Calculated properties

MACE-MPA-0 (machine-learned potential) gives HfZrO4 (Pc) (under biaxial strain of +2% in the (100) plane) a mean atomic volume of 12 Å3/atom.
PBEsol gives Pb2ZrNbO6 (P4/mmm) (pressure: 5 GPa) a mean atomic volume of 13 Å3/atom.
PBEsol predicts that Li2HfMoO6 (R3) (under biaxial strain of -0.8% in the (0001) plane) has a mean atomic volume of 11 Å3/atom.
SevenNet-l3i5+D3(BJ) (machine-learned potential) gives MgZn3S4 (Cm) a mean atomic volume of 20 Å3/atom.
PBE predicts that LaAlO3 (P63/mmc) has a mean atomic volume of 14 Å3/atom. In experiments on LaAlO3 (Pm-3m), the volume is 11.11 Å³/atom (diffraction).
MACE-MPA-0 (machine-learned potential) predicts that ScAlN2 (P3m1) has a mean atomic volume of 12 Å3/atom.
CHGNet 0.3.0 (machine-learned potential) predicts that HfVO4 (Cmmm) (under biaxial strain of -1.5% in the (001) plane) has a mean atomic volume of 11 Å3/atom.
PET-OMAD-S (machine-learned potential) gives Ir3Pt (Cmmm) a mean atomic volume of 14 Å3/atom.
PBEsol predicts that ScY2AlN4 (P-42m) has a mean atomic volume of 15 Å3/atom.
rev-vdW-DF2 predicts that NaAgSe (P4/nmm) has a mean atomic volume of 23 Å3/atom.
LDA gives KLaSn2O6 (P4/mmm) (under biaxial strain of +0.5% in the (110) plane) a mean atomic volume of 13 Å3/atom.
PBE+D3(BJ) gives Ge4Si5C3 (P3m1) a mean atomic volume of 17 Å3/atom.
SevenNet-0 (machine-learned potential) gives Ga2Al2N3As (P3m1) a mean atomic volume of 13 Å3/atom.
PET-MAD-S 1.6 (machine-learned potential) gives In8SeSTe6 (Cmm2) (at 2 GPa) a mean atomic volume of 29 Å3/atom.
PET-OMat-S (machine-learned potential) gives InGaMgO4 (R3m) (under biaxial strain of -3% in the (0001) plane) a mean atomic volume of 12 Å3/atom.
PBEsol gives alpha-Sn (Fd-3m) a mean atomic volume of 35 Å3/atom. As measured, it has a volume of 34.19 Å³/atom (diffraction).
PBE predicts that B2 PtMn (Pm-3m) (remark: not the ground state) has a mean atomic volume of 15 Å3/atom. In the lab, PtMn (P4/mmm) shows a volume of 14.66 Å³/atom (diffraction).
PBEsol gives Ti2CuAl (Cmmm) a mean atomic volume of 15 Å3/atom.
PBEsol gives KLiNb2Se4 (P-3m1) (+2% strain applied along the [11-20] axis) a mean atomic volume of 20 Å3/atom.
EAM (force field) gives TaWCo6 (P-6m2) (-2% biaxial strain in the (10-10) plane) a mean atomic volume of 12 Å3/atom.
EAM (force field) gives FeCoPt (P3m1) a mean atomic volume of 12 Å3/atom.
LDA gives Zr3C2 (P63/mmc) (pressure: 2 GPa) a mean atomic volume of 15 Å3/atom.
rev-vdW-DF2 gives Ge3SSe2 (Immm) a mean atomic volume of 22 Å3/atom.
rev-vdW-DF2 predicts that TiReS4 (P-6m2) has a mean atomic volume of 18 Å3/atom.